{"formula": "10H-silicon carbide", "sg": "P3m1, trigonal", "case": "+1% equibiaxial strain in (10-10), other strain components zero", "xc": "DFT (r2SCAN)", "remark": "without LO-TO splitting", "highest optical phonon frequency at Γ [cm^-1]": 941, "experiment": "unstrained SiC (3-layer polytype, F-43m): highest zone-centre phonon 795 cm⁻¹ (Raman)"}
{"formula": "monoclinic Ta3Mo2WB6", "sg": "C2, monoclinic", "xc": "DFT (r2SCAN)", "remark": "without LO-TO splitting", "highest optical phonon frequency at Γ [cm^-1]": 689}
{"formula": "Cd3TiRh4", "sg": "P4/mmm", "xc": "PET-OMat-S (machine-learned potential)", "lowest optical phonon frequency at Γ (imaginary shown as negative) [cm^-1]": 63.72}
{"formula": "rhombohedral Sr2CdCu", "sg": "R3m, rhombohedral", "xc": "DFT (PBEsol)", "V/N [Å³/atom]": 34.2}
{"formula": "ScYInGa", "sg": "P4mm", "xc": "DFT (PBEsol)", "lowest optical phonon frequency at Γ (imaginary shown as negative) [cm^-1]": 104.8, "phonon-induced electrical resistivity parallel to the basal plane at 300 K [μΩ·cm]": 34.76, "c-axis electron-phonon resistivity at 300 K [μΩ·cm]": 38.57, "EPC constant λ": 0.307, "300 K electron mean free path [nm]": 6.460}
{"formula": "orthorhombic ordered Nb0.5Ta0.5Mo2", "sg": "Cmm2, orthorhombic", "xc": "SevenNet-l3i5 (machine-learned potential)", "V/N [Å³/atom]": 16.6}
{"formula": "triclinic Be2ZnCd3Te6", "sg": "P1, triclinic", "xc": "DFT (PBEsol)", "average distance between Zn and its 4 nearest neighbours [angstrom]": 2.643}
{"formula": "tetragonal HfTiZn", "sg": "P4/nmm, tetragonal", "xc": "DFT (LDA)", "N(E) within ~0.2 eV of EF [states/eV per atom]": 1.019}